Computed values

When Co3NiSe4S4 (C2/m) is calculated with r²SCAN (remark: doubtful: it includes the strain energy of another functional's geometry), the ΔH$_{f}$ is -0.34 eV/atom.

When a neutral La vacancy (site 3 of 5) in MgLa14Bi (P4/mmm) (32-atom cell, from the pure elements) is calculated with r²SCAN, the formation energy is 1.26 eV.

When the (100) Ga₂MnWO₈ surface (Cmmm) (9.5 Å film) is calculated with PBEsol+DMFT, the long-time d-shell moment in the paramagnet (maximum over sites) is 3.928 Bohr magnetons and the largest instantaneous d-electron local moment is 4.016 Bohr magnetons.

We ran HSE06 on the (010) surface of orthorhombic ScAgTe$_{2}$O$_{8}$ (Cmmm, no. 65) (film 10.7 angstroms in thickness) and found that its conduction band minimum below the vacuum level is 5.55 eV.

When the (001) surface of tetragonal Sc$_{2}$TaNbGe$_{2}$ (P-4m2, no. 115) (film 22.1 angstroms in thickness) is calculated with r²SCAN, the work function Φ is 2.58 eV.

When the (11-20) surface of ScSH (P-6m2) (3.5 Å film) is calculated with WC, the ionisation energy is 6.01 eV.

When V substituting for Pb in rock-salt PbSe (Fm-3m) (1 in 16) is calculated with PBEsol+DMFT, the long-time d-shell moment in the paramagnet (maximum over sites) is 3.083 Bohr magnetons and the largest instantaneous d-electron local moment is 3.194 Bohr magnetons.

We ran GGA-PBEsol on cubic Fe$_{3}$Ge (Pm-3n, no. 223) and found that its electronic DOS in a window of about ±0.4 eV centered on the Fermi energy is 0.736 states/eV per atom, its spin polarization around the Fermi energy is -10.13 % and its maximum spin magnetic moment on a single atom is 2.320 Bohr magnetons. Experiment gives Fe3Ge (Pm-3m) an ordered moment of 2.2 μB (for Fe, by magnetisation measurements).